According to PET-OMat-S (machine-learned potential), Pt2Pd2WMo (Pmm2, #25) has a mean atomic volume of 15.3 Å³ per atom.

At the DFT-PBEsol level, YInSe3 (P21/m) shows a mean atomic volume of 29.3 Å³ per atom.

According to DFT-PBEsol, PtCo (P-1, #2) has a mean atomic volume of 12.9 Å³ per atom. In experiments on PtCo (P4/mmm), the volume is 13.34 Å³/atom (diffraction).

At the DFT-PBEsol level, PtRh2 (P-3m1, #164) shows a mean atomic volume of 14.0 Å³ per atom.

At the EAM (force field) level, PdTa3 (Cmmm, #65) (remark: doubtful: it relaxed to a cell whose proportions differ from the given one's by over 8%) shows a mean atomic volume of 17.6 Å³ per atom.

According to DFT (r2SCAN), WHfO5 (Pm, #6) has a mean atomic volume of 12.8 Å³ per atom.

At the EAM (force field) level, NiCoTa2Ti4 (P4/mmm, #123) shows a mean atomic volume of 16.1 Å³ per atom.

At the PET-OMat-S (machine-learned potential) level, rock-salt MgTe shows a mean atomic volume of 26.6 Å³ per atom. In the lab, MgTe (P63mc) shows a volume of 32.42 Å³/atom (diffraction).

According to MACE-MPA-0 (machine-learned potential), SnZr3Si (Cmmm, #65) has a mean atomic volume of 20.8 Å³ per atom.

At the hybrid DFT (HSE06) level, Rb4AlIn2GaAs4O2 (P1) shows a mean atomic volume of 26.3 Å³ per atom.

According to DFT-PBEsol, WB2 (C2/m, #12) has a mean atomic volume of 9.1 Å³ per atom. In experiments on WB2 (P6/mmm), the volume is 8.03 Å³/atom (diffraction).

At the DFT-PBEsol level, BiSbOS2 (Cmc2_1, #36) shows a mean atomic volume of 21.0 Å³ per atom.

According to DFT (r2SCAN), In2Ga2BAs5 (Cm) has a mean atomic volume of 22.8 Å³ per atom.

At the rev-vdW-DF2 level, HgTlF6 (P-1) shows a mean atomic volume of 15.8 Å³ per atom.

According to EAM (force field), Cu2AgNi (I4/mmm, #139) has a mean atomic volume of 13.3 Å³ per atom.

At the DFT (r2SCAN) level, Pb2CdS2Se (P1) shows a mean atomic volume of 26.9 Å³ per atom.

At the BEEF-vdW level, Ta4VTiHf2Ge4 (Amm2, #38) shows a mean atomic volume of 17.8 Å³ per atom.

According to DFT-PBEsol, Nb3Ta5N12 (Pm, #6) has a mean atomic volume of 9.9 Å³ per atom.

According to EAM (force field), Ag5Cu4 (P-3m1) has a mean atomic volume of 14.9 Å³ per atom.

At the DFT (r2SCAN) level, In2V3Ti (Amm2, #38) shows a mean atomic volume of 16.4 Å³ per atom.

At the hybrid DFT (HSE06) level, Co3Si2Ge2 (Cm, #8) shows a mean atomic volume of 12.9 Å³ per atom.

At the hybrid DFT (HSE06) level, CuAu3 (Cmmm, #65) shows a mean atomic volume of 16.2 Å³ per atom. In the lab, CuAu3 (Pm-3m) shows a volume of 17.07 Å³/atom (diffraction).

According to DFT (r2SCAN), SnPb4S5 (I4/m, #87) has a mean atomic volume of 26.2 Å³ per atom.

According to DFT (r2SCAN), Cu6AgGe (Amm2, #38) has a mean atomic volume of 12.7 Å³ per atom.